First-principles data

Fe4Cu5 [I4/mmm]
functional: DFT (PBEsol)
volume: 11.3 Å³/atom

Al3NP2 [P3m1], ε_biax = -3% in the (0001) plane
functional: r2SCAN meta-GGA
volume: 16.1 Å³/atom

Sc2HfC2 [Immm]
functional: HSE06 hybrid DFT
volume: 15.3 Å³/atom

HfSn2GeO8 [Cmmm]
functional: r2SCAN+rVV10
volume: 11.4 Å³/atom

GaAl5N5As [R3]
functional: SG4
volume: 12.1 Å³/atom

MoP2 [Cmc21], -0.5% [100] uniaxial strain
functional: DFT (PBEsol)
volume: 14.3 Å³/atom

pyrite-type SnO2 [Pa-3]
functional: AM05
volume: 11.2 Å³/atom
lab value: SnO2 (P42/mnm): volume = 11.92 Å³/atom (diffraction)

3R-WSe2
functional: DFT-LDA
volume: 19.6 Å³/atom
lab value: WSe2 (P63/mmc): volume = 20.15 Å³/atom (diffraction)